Q: What does GGA-PBEsol give for TiMoCo4 (space group F-43m) (+1% uniaxial strain along [111])?
A: The DOS within ~0.2 eV of EF is 1.754 states/eV per atom, the strain energy per atom is 1.209 meV/atom and the σ_uniaxial (tensile > 0) is 3.677 GPa.

Q: What does GGA-PBE give for Pd3Au5 (space group P4mm)?
A: The DOS within ~0.2 eV of EF is 0.581 states/eV per atom.

Q: What does GGA-PBEsol give for rhombohedral C1 Nb1 P1 Ti1 (space group R3m, rhombohedral)?
A: The DOS within ~0.2 eV of EF is 0.368 states/eV per atom, the ⟨vF⟩ is 3.387 10⁵ m/s, the free-carrier plasma energy averaged over all directions is 3.396 eV, the in-plane Drude plasma frequency is 3.933 eV, the intraband plasma energy for polarisation parallel to the c axis is 1.914 eV and the orientationally averaged ρλ figure of merit is 16.95 10⁻¹⁶ Ω m².

Task: estimate the GGA-PBEsol result for AlB2-type niobium diboride (uniaxial strain ∥ [0001]: -2%).
Answer: DOS within ~0.2 eV of EF 0.317 states/eV per atom, ⟨vF⟩ 8.439 10⁵ m/s, strain energy per atom 4.272 meV/atom and σ_uniaxial (tensile > 0) -7.177 GPa

Task: estimate the GGA-PBEsol result for CaCu5-type LaCo₅.
Answer: DOS within ~0.2 eV of EF 1.573 states/eV per atom, electron spin polarization in an energy window around EF -79.31 % and maximum site-projected spin moment 1.485 μB
Measurements on it find an ordered moment of 1.76 μB (for Co, 293 K, time-of-flight neutron powder diffraction).

Task: estimate the r²SCAN result for cubic Au1 Ge1 Li2 (space group F-43m, cubic) (under an applied pressure of 1.5 GPa).
Answer: DOS within ~0.2 eV of EF 0.244 states/eV per atom and ⟨vF⟩ 10.17 10⁵ m/s

Task: estimate the LAK result for tetragonal moly disilicide (under an applied pressure of 12 GPa).
Answer: DOS within ~0.2 eV of EF 0.064 states/eV per atom

Q: What does GGA-PBE give for trigonal In3 Ni1 Pd1 (space group P3m1, trigonal) (+1.5% uniaxial deformation along [11-20], cell otherwise fixed)?
A: The DOS within ~0.2 eV of EF is 0.339 states/eV per atom, the strain energy per atom is 1.835 meV/atom and the σ_uniaxial (tensile > 0) is 1.907 GPa.

Task: estimate the WC result for MoPt2-type VNi₂ (uniaxial strain ∥ [100]: +2%).
Answer: DOS within ~0.2 eV of EF 0.895 states/eV per atom and ⟨vF⟩ 3.251 10⁵ m/s

Q: What does LDA give for rhombohedral C1 Mo1 N1 Ta1 (space group R3m, rhombohedral)?
A: The DOS within ~0.2 eV of EF is 0.351 states/eV per atom and the ⟨vF⟩ is 5.739 10⁵ m/s.

Task: estimate the LDA result for trigonal Ge2 Mn2 O5 (space group P-3m1, trigonal).
Answer: DOS within ~0.2 eV of EF 0.469 states/eV per atom, electron spin polarization in an energy window around EF -68.39 % and maximum site-projected spin moment 2.506 μB

Q: What does optB88-vdW give for orthorhombic Ca1 Ge1 Mg5 O2 Sn1 (space group Amm2, orthorhombic)?
A: The DOS within ~0.2 eV of EF is 0.122 states/eV per atom.

Task: estimate the LAK result for monoclinic Cu4 Ni1 (space group C2/m, monoclinic) ((001)-plane biaxial strain: +3%, cell clamped out of plane).
Answer: DOS within ~0.2 eV of EF 0.472 states/eV per atom

Q: What does revPBE give for orthorhombic Co1 Fe6 Ni1 (space group Amm2, orthorhombic) (ε_biax = +1% in the (001) plane)?
A: The DOS within ~0.2 eV of EF is 0.925 states/eV per atom, the electron spin polarization in an energy window around EF is -41.59 % and the maximum site-projected spin moment is 2.607 μB.

Q: What does WC give for Mn3CoSi4 (space group R3)?
A: The DOS within ~0.2 eV of EF is 0.666 states/eV per atom, the electron spin polarization in an energy window around EF is -19.15 % and the maximum site-projected spin moment is 0.613 μB.

Task: estimate the GGA-PBEsol result for orthorhombic Ca1 Co2 O5 Sr1 (space group Pmmm, orthorhombic).
Answer: DOS within ~0.2 eV of EF 0.621 states/eV per atom, electron spin polarization in an energy window around EF -86.67 % and maximum site-projected spin moment 2.032 μB